## zinc-blende CdS (F4̄3m, No. 216), shear strain of +3% between the [110] and [001] directions
PBEsol on HSE06 bands + SOC results
orientation-averaged electron mobility at 300 K: 414.3 cm²/Vs
μh (300 K, directional average): 37.76 cm²/Vs
measured: unstrained CdS (sphalerite, F-43m): electron mobility = 20 cm²/(V s); unstrained CdS (wurtzite, P63mc): hole mobility = 50 cm²/(V s) (300 K)

## GaBNAs (P6̄m2, No. 187), +0.5% (0001) biaxial strain
PBEsol on HSE06 bands + SOC results
orientation-averaged electron mobility at 300 K: 1579 cm²/Vs
electron mobility μn (avg. in strained plane, T = 300 K): 2244 cm²/Vs
out-of-plane electron mobility at 300 K under in-plane strain: 249.8 cm²/Vs
μh (300 K, directional average): 743.6 cm²/Vs
mean in-plane hole mobility at 300 K (plane of strain): 1063 cm²/Vs
μh (300 K, perpendicular to the strained plane): 104.1 cm²/Vs

## InGaAl₂N₄ (C2/m, No. 12), P = 2.5 GPa
PBEsol on HSE06 bands + SOC results
orientation-averaged electron mobility at 300 K: 316.9 cm²/Vs

## γ-InSe (R3m, No. 160), +1.2% (0001) biaxial strain
PBEsol on HSE06 bands + SOC results
orientation-averaged electron mobility at 300 K: 1118 cm²/Vs
electron mobility μn (avg. in strained plane, T = 300 K): 917.0 cm²/Vs
out-of-plane electron mobility at 300 K under in-plane strain: 1520 cm²/Vs
μh (300 K, directional average): 158.8 cm²/Vs
mean in-plane hole mobility at 300 K (plane of strain): 53.67 cm²/Vs
μh (300 K, perpendicular to the strained plane): 369.2 cm²/Vs
measured: InSe (R3m): electron mobility = 1390 cm²/(V s) (3.2e+14 carriers per cm³, in the basal plane, 295 K, Hall mobility, Hall effect); unstrained InSe (phase not stated): hole mobility = 5 cm²/(V s)